Crystal  Symmetry  System  Functional  Remark  Top optical phonon [cm⁻¹]  observed
WO3  Pm-3m  -  DFT (PBE)  without LO-TO splitting  557  -
hexagonal TaBiC2  P63mc, #186  -  PET-OMAD-S+D3(BJ) (machine-learned potential)  doubtful: it relaxed to a cell whose proportions differ from the given one's by over 8%; without LO-TO splitting  766  -
zinc-blende SiGe  F-43m  -  optB86b-vdW  without LO-TO splitting  399  Si0.5Ge0.5 (diamond-type random alloy, Fd-3m): highest zone-centre phonon = 490 cm⁻¹ (film, 300 K, Raman scattering)
NbVN2  Pmm2  -  SevenNet-l3i5 (machine-learned potential)  without LO-TO splitting  605  -
HfTeO4  Cmmm  -  SevenNet-l3i5 (machine-learned potential)  without LO-TO splitting  650  -
AgBP2S6  -  two-dimensional crystal, isotropic in-plane strain of +0.75%  DFT (PBE)  without LO-TO splitting  656  -
orthorhombic B2Al3AsSb4  Imm2, #44  -  MACE-MPA-0 (machine-learned potential)  without LO-TO splitting  411  -
Sb2SeTe2  -  two-dimensional crystal, isotropic in-plane strain of +1.2%  PET-MAD-S 1.6 (machine-learned potential)  without LO-TO splitting  193  -
cubic TiBaO3  -  pressure: 4 GPa  DFT (PBE)  without LO-TO splitting  465  TiBaO3 (P4mm) at ambient pressure: highest zone-centre phonon = 515 cm⁻¹ (single crystal, Raman)
orthorhombic WTaAs2  Pmm2, #25  (100)-plane biaxial strain: -2.4%  DFT (PBEsol)  without LO-TO splitting  285  -
rhombohedral MoZrCN  R3m, #160  -  SevenNet-0 (machine-learned potential)  without LO-TO splitting  536  -
tetragonal NbTiSr2O6  P4/mmm, #123  -  DFT (PBEsol)  without LO-TO splitting  674  -
trigonal Cd2MgS2Se  P3m1, #156  (11-20)-plane biaxial strain: -0.8%  MACE-MPA-0 (machine-learned potential)  without LO-TO splitting  329  -
ZrTiN2  P4/mmm  +1.5% uniaxial strain along [001]  PET-MAD-S 1.6 (machine-learned potential)  without LO-TO splitting  542  -
tetragonal Zr3BaO6  P4/mmm, #123  -  MACE-MPA-0 (machine-learned potential)  without LO-TO splitting  734  -
tetragonal Al2GaIn3Sb6  P-4m2, #115  -  r2SCAN meta-GGA  without LO-TO splitting  320  -
K3Na2Br5  I4/mmm  -  DFT (PBE)  without LO-TO splitting  155  -
willemite-II Si3N4  -  -  DFT (PBEsol)  without LO-TO splitting  921  Si3N4 (P63/m): highest zone-centre phonon = 1047 cm⁻¹ (Raman)
rhombohedral Ti2Hf2CN3  R3m, #160  -  PET-OMAD-S (machine-learned potential)  without LO-TO splitting  653  -
2H-NbLiS2  P63/mmc, #194  -  DFT (PBEsol)  without LO-TO splitting  463  -
tetragonal TaLuO4  P-4m2, #115  -  MACE-MPA-0 (machine-learned potential)  without LO-TO splitting  657  -
hexagonal ordered TaSe0.5S0.5  P-6m2, #187  -  PET-MAD-S 1.6 (machine-learned potential)  without LO-TO splitting  308  -
tetragonal ordered Hf0.5Zr0.5O2  I-4m2, #119  -  DFT (PBEsol)  without LO-TO splitting  639  -
Ga2TeSe  P-6m2  -  MACE-MPA-0+D3(BJ) (machine-learned potential)  without LO-TO splitting  267  -